First-principles data

MoSi4C5 (P3m1) (-1.5% uniaxial strain along [0001]) was studied in PBEsol, where its mean lateral strain ε_lat equals 0.240 %. Within r²SCAN, cubic tantalum monocarbide is found to have a V/N of 11 Å³/atom. In experiments on it, the volume is 11.04 Å³/atom (diffraction). NiMn3Te4 (C2/m) was studied in r²SCAN (remark: doubtful: it includes the strain energy of another functional's geometry), where its formation energy per atom equals -0.4 eV per atom. Within r²SCAN, Cs2NaCr3F12 (R-3m) is found to have a total magnetic moment per atom of 0.5 Bohr magnetons per atom. Within SevenNet-0 (machine-learned potential), ScYO3 (R-3) is found to have an elastic constant C44 of 66.50 GPa, a polycrystalline Poisson's ratio ν (Hill average) of 0.320, a polycrystalline longitudinal elastic wave velocity vl of 7.253 km s⁻¹, a transverse acoustic velocity vT in polycrystalline form of 3.729 km s⁻¹ and a Debye temperature derived from elastic moduli of 523.0 K. Within MACE-MPA-0 (machine-learned potential), IrCo3Si4 (R3) (-3% biaxial strain in the (0001) plane) is found to have a lowest zone-center optical phonon frequency (negative if imaginary) of 140.9 cm-1. Within PBEsol, GeSb2Se4 (R-3m) (+3.38% shear strain between [11-20] and [0001]) is found to have an elastic strain energy of 3.106 meV atom⁻¹ and a shear stress of 1.226 GPa. Mg2CdZn2Te5 (Imm2) (+1.5% biaxial strain in the (010) plane) was studied in r²SCAN, where its V/N equals 32 Å³/atom. Within LDA, NaCuAs (P63/mmc) is found to have a formation energy per atom of -0.2 eV per atom. Within WC, a 2D sheet of aluminum triiodide is found to have a calculated minimum direct band gap of 2.474 eV. Within SCAN, TiAu (Pmma) (at 9 GPa) (remark: doubtful) is found to have a V/N of 16 Å³/atom. Experimentally, TiAu (Pm-3m) at ambient pressure has a volume of 17.23 Å³/atom (diffraction). rock-salt titanium mononitride (+3% biaxial strain in the (001) plane, other dimensions held) was studied in PET-MAD-S 1.6 (machine-learned potential), where its elastic strain energy equals 31.40 meV atom⁻¹ and its average of the two in-plane principal stresses (tension taken as positive) equals 16.26 GPa. In2GaAlAs4 (Pm) (+3% biaxial strain in the (100) plane, other dimensions held) was studied in PBE, where its elastic strain energy equals 18.07 meV atom⁻¹ and its average of the two in-plane principal stresses (tension taken as positive) equals 3.526 GPa. NaLiTaNbO6 (R3) (+1.5% biaxial strain in the (0001) plane) was studied in HSE06@PBE, where its calculated bandgap equals 5.0 eV. Within PBE, FeCo7 (Cmm2) is found to have a V/N of 11 Å³/atom. Within PBE, RuCoZr2Si8 (P2/m) (at 2.5 GPa) is found to have a density ρ of 4.921 g/cc, a ⟨dNN⟩ of 2.418 Å and an average Zr-site bond length (8 nearest neighbors) of 2.792 Å. Within r²SCAN, Ti2WPtSi4 (Pm) (remark: doubtful: it includes the strain energy of another functional's geometry) is found to have a formation energy per atom of -0.4 eV per atom. Sn2S3Se (P3m1) (+1% biaxial strain in the (0001) plane) was studied in PBEsol+D3(BJ), where its elastic strain energy equals 1.801 meV atom⁻¹ and its average of the two in-plane principal stresses (tension taken as positive) equals 1.450 GPa. Within PBE, CsRbTeI6 (F-43m) (+3% uniaxial strain along [001]) (remark: doubtful) is found to have a hole effective mass (harmonic mean over directions) of 0.902 mₑ. SrHfO3 (P4mm) was studied in HSE06@PBE, where its calculated bandgap equals 5.6 eV. Experiment gives SrHfO3 (cubic perovskite, Pm-3m) a band gap of 6.1 eV. CuAu-type NiPt was studied in BLYP, where its DOS within ~0.2 eV of EF equals 1.520 states/eV per atom, its average vF equals 3.185 10⁵ m/s, its spin polarisation of the electronic states near the Fermi level equals -63.95 %, its arithmetic mean of the Voigt and Reuss shear moduli equals 79.35 GPa, its E_VRH equals 210.9 GPa and its elastic constant C11 equals 316.9 GPa. Within PBE+D3(BJ), WSnS3Se (Pm) is found to have a V/N of 21 Å³/atom. Within PET-OMAD-S (machine-learned potential), Cd2ZnS3 (P3m1) is found to have an arithmetic mean of the Voigt and Reuss shear moduli of 20.87 GPa, an E_VRH of 56.44 GPa, an elastic constant C11 of 94.07 GPa, an elastic constant C12 of 46.88 GPa, an elastic constant C13 of 44.62 GPa and an elastic constant C33 of 114.2 GPa. Pb2SSe (P2/m) (+2% biaxial strain in the (010) plane) was studied in PBEsol, where its maximum distance from Se to its first-shell neighbors equals 3.095 Å and its lattice strain perpendicular to the (010) planes equals -1.470 %. Within PET-OMAD-S (machine-learned potential), Ti4MoN5 (R-3m) is found to have a bulk elastic modulus of 284 GPa. Within PBE, low quartz (silicon dioxide) is found to have a cell parameter a of 5.029 Å, a lattice constant c of 5.518 Å, a density ρ of 2.477 g/cc, a ⟨dNN⟩ of 1.625 Å, a d_min(Si–first shell) of 1.625 Å and a maximum distance from Si to its first-shell neighbors of 1.628 Å. Measurements on SiO2 (P3221) find a = 4.913, c = 5.405 Å (diffraction) and a density of 2.6 g/cm³ (quartz, 293 K). Within PBE, CuSr2CBr (P4/mmm) is found to have a V/N of 23 Å³/atom. Within PW91, Mn3InC (Pm-3m) (spins alternating (111) planes) is found to have a DOS within ~0.4 eV of EF of 0.873 states/eV per atom and a largest on-site spin moment of 1.804 μ_B. Within PBE0, GeBi4Te7 (P-3m1) is found to have a calculated minimum direct band gap of 1.295 eV. In experiments on it, the band gap is 0.22 eV (0 K, intrinsic conductivity against temperature). A sheet of ZrS2 (-0.75% uniaxial strain along a shortest lattice vector) was studied in PET-MAD-S 1.6 (machine-learned potential), where its lowest zone-center optical phonon frequency (negative if imaginary) equals 164.0 cm-1. Ga6PSb5 (Cm) was studied in PET-OMAD-S (machine-learned potential), where its bulk elastic modulus equals 52 GPa. Within PBEsol, WO3 (P-421m) is found to have a density ρ of 6.897 g/cc, a ⟨dNN⟩ of 1.808 Å, a cell parameter a of 7.608 Å, a lattice constant c of 3.857 Å and a shortest W nearest-neighbor distance of 1.793 Å. In experiments on WO3 (P21/c), the density is 7.16 g/cm³ (crystalline, approximate).